Computed values

| compound | case | method | mean density of states in a window of roughly ±0.2 eV centred on EF [states/eV per atom] | spin polarisation near the Fermi level [%] | largest local spin magnetic moment μ_spin [μB] | measured |
|---|---|---|---|---|---|---|
| C38-type MnAlGe | uniaxial strain ε = -2% along [001] | WC | 0.536 | -21.29 | 1.946 | unstrained MnAlGe (P4/nmm): ordered moment 1.4 μB (powder, for Mn, neutron diffraction) |